Simulation summary

[PET-OMat-S (machine-learned potential)] Li2La2SnSi2 in Cmc21: Hill shear modulus = 36.62 GPa, Hill-averaged Young's modulus = 89.98 GPa, Voigt-Reuss-Hill Poisson ratio ν_VRH = 0.229, longitudinal sound speed in the polycrystalline material = 4.637 km s⁻¹, aggregate shear-wave velocity V_S = 2.751 km s⁻¹, Debye temperature derived from elastic moduli = 319.5 K
[DFT (r2SCAN)] Nb2O5 in Pmmn: density = 4.495 g/cm^3, average nearest-neighbour interatomic distance = 1.855 angstrom, cell parameter a = 3.822 angstrom, lattice parameter b = 12.92 angstrom, unit-cell edge length c = 3.976 angstrom, minimum nearest-neighbour distance for Nb = 1.776 angstrom; vs experimental value: Nb2O5 (phase not stated): density 4.548 g/cm³ (293 K)
[PBE+D3(BJ)] Ga3InSSe3 in P3m1, (0001) biaxial strain, ε = +1%: cell parameter a = 3.826 angstrom, unit-cell edge length c = 15.88 angstrom, density = 4.892 g/cm^3, average nearest-neighbour interatomic distance = 2.498 angstrom, shortest bond length from In to its first coordination sphere = 2.616 angstrom, largest In–ligand distance in the first coordination shell = 2.619 angstrom
[rev-vdW-DF2] PtSnV2Se8 in P3m1, +2% biaxial strain in the (0001) plane, other dimensions held: average nearest-neighbour interatomic distance = 2.591 angstrom, shortest bond length from Se to its first coordination sphere = 2.523 angstrom, largest Se–ligand distance in the first coordination shell = 2.714 angstrom
[DFT (r2SCAN)] O8PbV4 in C2/m: max. atomic spin moment m_s = 1.740 μ_B
[DFT-LDA] O4RhSr2 in I4/mmm, at 9 gigapascals: N(E) within ~0.2 eV of E_F = 0.630 states/eV per atom, max. atomic spin moment m_s = 0.000 μ_B
[DFT (PBE)] B1 OZn, +3% shear deformation between [110] and [001]: lowest optical phonon frequency at Γ (imaginary shown as negative) = 205.5 1/cm, ε_∞ (isotropic average) = 5.546, n_avg (long-wavelength limit, mean over directions) = 2.355; vs experimental value: unstrained OZn (2H, P63mc): electronic permittivity 3.72; unstrained OZn (P63mc): refractive index 1.99 (at 589 nm)
[DFT (r2SCAN)] O6ThTi2 in C2/c, [010] axis strained uniaxially by +0.5% (remark: without LO-TO splitting): top zone-centre optical mode = 733 1/cm; vs experimental value: unstrained O6ThTi2 (brannerite (monoclinic), C2/m): highest zone-centre phonon 765 cm⁻¹ (ceramic, Raman spectroscopy)
[DFT (PBEsol)] BaFe2O6Zr in P4/mmm (remark: doubtful): unit-cell edge length c = 7.455 angstrom
[DFT (PBE)] Fe5Co3 in Cmmm: N(E) within ~0.2 eV of E_F = 0.723 states/eV per atom, spin polarization around the Fermi energy = -48.94 %, max. atomic spin moment m_s = 2.621 μ_B
[PET-MAD-S 1.6 (machine-learned potential)] O6Pb2TiZr in I4mm, (001) biaxial strain, ε = -2.4%: volume = 13.7 Å^3/atom
[r²SCAN+D3(BJ)] ordered Ta0.5Nb0.5C in R-3m, (0001) biaxial strain, ε = +1.5%: volume = 11.3 Å^3/atom
[DFT (PBE)] InGaSe2, sheet, -0.8% uniaxial strain in its plane, at right angles to a shortest lattice vector: average nearest-neighbour interatomic distance = 2.585 angstrom, out-of-plane distance between the outermost atoms = 5.136 angstrom, shortest bond length from In to its first coordination sphere = 2.638 angstrom, largest In–ligand distance in the first coordination shell = 2.644 angstrom, in-plane lateral strain = 0.212 %
[DFT-LDA] O8ScTa2Y in P2, (001) biaxial strain, ε = +1%: electron band mass = 1.78 mₑ
[DFT (PBE)] TaW3Si8 in Pmmm: largest W–ligand distance in the first coordination shell = 2.661 angstrom
[DFT-LDA] MoSe2Te2Zr in Pm: heat of formation = -0.66 eV per atom
[PBE+D3] AsF6Rb in R-3, [0001] axis strained uniaxially by -2.4% (remark: doubtful: this method may have relaxed the cell to another structure than the given one): electron band mass = 1.07 mₑ
[DFT (PBEsol)] AlMo3Nb3Pt in Pmm2, (100) biaxial strain, ε = -1.5%: N(E) within ~0.2 eV of E_F = 1.110 states/eV per atom, strain energy per atom = 11.57 meV per atom, average of the two in-plane principal stresses (tension taken as positive) = -7.438 GPa
[DFT (PBE)] BaCaO6Sn2 in P4/mmm: volume = 14.1 Å^3/atom
[MACE-MPA-0 (machine-learned potential)] RuCoSi2 in P4/mmm, at 6 GPa: volume = 11.4 Å^3/atom
[PET-MAD-S 1.6 (machine-learned potential)] CaHf2O6Sr in P4/mmm: volume = 13.7 Å^3/atom
[hybrid DFT (HSE06)] BrPPbTi, free-standing 2D crystal, in the ZrPbPBr lattice: computed band gap E_g = 0.00 eV
[rVV10] TaWSSe3 in P3m1: cell parameter a = 3.395 angstrom, unit-cell edge length c = 12.80 angstrom, density = 8.241 g/cm^3, average nearest-neighbour interatomic distance = 2.561 angstrom, shortest bond length from Ta to its first coordination sphere = 2.609 angstrom, largest Ta–ligand distance in the first coordination shell = 2.614 angstrom
[DFT (PBE)] K6O7Si2 in P21/c, at 16 gigapascals: volume = 14.1 Å^3/atom; vs experimental value: K6O7Si2 (P21/c) at ambient pressure: volume 17.05 Å³/atom (diffraction)